formula; space group; case; theory; remark; result; experiment
Cu2Fe3Co3; No. 65; -; PET-OMat-S (machine-learned potential); -; lowest zone-center optical phonon frequency (negative if imaginary) 92.79 1/cm; -
SrMgSn2O6; R3; -; mBJ; -; m_h* (harmonic average over directions) 3.675 mₑ; -
Co2Nb2SiGe; No. 115; -; HSE; -; formation enthalpy -0.50 eV per atom; -
ZnFe2W; No. 123; -; GGA-PBEsol; -; magnetization M 0.62 μ_B/atom; -
VNb3; No. 63; uniaxial [001] strain of -3%, laterally clamped; LDA; -; theoretical E_gap 0.00 eV; -
ordered Hf0.5Ti0.5Br3; No. 162; -; rev-vdW-DF2; -; "near-Fermi-level density of states (DOS, window half-width ≈ 0.2 eV) 0.702 states/eV per atom; degree of spin polarisation around E_F 82.78 %"; -
Rh8MoTa; No. 65; under biaxial strain of +1% in the (001) plane; GGA-PBEsol; -; average volume per atom 14.2 Å³/atom; -
ordered V3Al0.5Ga0.5; No. 115; under biaxial strain of -0.5% in the (001) plane; GGA-PBEsol; -; theoretical E_gap 0.00 eV; -
Pd9Ni2Te; P4/mmm; -; MACE-MPA-0 (machine-learned potential); -; lowest zone-center optical phonon frequency (negative if imaginary) 52.40 1/cm; -
CoNi2Cu3Al6; Pm; +4.5% biaxial strain in the (001) plane, other dimensions held; GGA-PBEsol; -; "near-Fermi-level density of states (DOS, window half-width ≈ 0.4 eV) 0.338 states/eV per atom; degree of spin polarisation around E_F -4.40 %; maximum atom-resolved spin moment 0.265 μ_B; energy relative to the unstrained structure 48.34 meV per atom; mean in-plane stress (negative in compression) 12.68 GPa"; -
CrTi3Se8; No. 164; -; HSE; -; magnetization M 0.21 μ_B/atom; -
CrTe2; -; 2D sheet; r²SCAN; -; magnetization M 0.85 μ_B/atom; -
ZnSb2; P-3m1; on the lattice of CdSb2; GGA-PBEsol; -; "near-Fermi-level density of states (DOS, window half-width ≈ 0.2 eV) 0.413 states/eV per atom; average electron speed at the Fermi level 8.894 10⁵ m/s"; -
PdCo4Mn; No. 156; -; LDA; -; magnetization M 0.91 μ_B/atom; -
MnNiSrGe2; No. 119; under biaxial strain of -1.5% in the (110) plane; GGA-PBEsol; -; "near-Fermi-level density of states (DOS, window half-width ≈ 0.2 eV) 0.674 states/eV per atom; degree of spin polarisation around E_F 9.51 %; maximum atom-resolved spin moment 2.676 μ_B; energy relative to the unstrained structure 3.310 meV per atom; mean in-plane stress (negative in compression) -1.943 GPa"; -
Sn4NiAu; No. 119; -; WC; -; theoretical E_gap 0.00 eV; -
BiSc3N; No. 221; -; PET-OMat-S (machine-learned potential); -; formation enthalpy -1.00 eV per atom; -
L12 TiPd3; Pm-3m; +2.4% biaxial strain in the (111) plane, other dimensions held; MEAM (force field); without LO-TO splitting; highest phonon wavenumber at q = 0 (without LO–TO splitting) 245 1/cm; -
InIrY; No. 12; -; r²SCAN; -; "near-Fermi-level density of states (DOS, window half-width ≈ 0.2 eV) 0.464 states/eV per atom; VRH shear modulus G 30.90 GPa; E_VRH 82.77 GPa; Voigt-Reuss-Hill Poisson ratio ν_VRH 0.340; longitudinal sound velocity v_l (polycrystalline) 3.589 km/s; speed of sound (shear waves, polycrystal) 1.769 km/s"; -
YCuSi; P63/mmc; -; HSE; -; average volume per atom 18.7 Å³/atom; volume 18.49 Å³/atom (diffraction)
Sr2RhZnN; P4/mmm; -; GGA-PBEsol; -; lowest zone-center optical phonon frequency (negative if imaginary) 31.93 1/cm; -
HgNiF6; No. 148; -; SevenNet-l3i5+D3(BJ) (machine-learned potential); -; lowest zone-center optical phonon frequency (negative if imaginary) 111.5 1/cm; -
MgCaSb2; No. 139; -; r²SCAN; -; lowest zone-center optical phonon frequency (negative if imaginary) -100.7 1/cm; -
Ni4Pt4CoFe; No. 99; -; GGA-PBEsol; -; magnetization M 0.87 μ_B/atom; -
AuNi8CuSn2; P3m1; -; PET-OMat-S (machine-learned potential); -; average volume per atom 13.0 Å³/atom; -
AlNi2AgTe4; No. 121; -; GGA-PBEsol; without LO-TO splitting; highest phonon wavenumber at q = 0 (without LO–TO splitting) 303 1/cm; -
CsVAs2O7; C2; +4.5% biaxial strain in the (010) plane, other dimensions held; LAK; -; theoretical E_gap 1.35 eV; -
ZnHg2CdS4; No. 5; -; MN15; doubtful: it includes the strain energy of another functional's geometry; relative energy vs. I-42m ordering -0.648 meV per atom; -
CuPdSrGe2; No. 119; -; OFR2; doubtful: it includes the strain energy of another functional's geometry; formation enthalpy -0.54 eV per atom; -
Zn2SnCdTe4; No. 42; -; AM05; doubtful: it includes the strain energy of another functional's geometry; relative energy vs. I-4 ordering 12.71 meV per atom; -
HfSbTe4; No. 164; ordered C2/m structure with 0% unlike-atom pairs; r²SCAN+D3(BJ); -; "calculated density 7.002 g/cm³; average nearest-neighbor distance ⟨d_NN⟩ 2.931 angstrom"; -
InRh2YGe; No. 129; -; HSE; -; theoretical E_gap 0.00 eV; -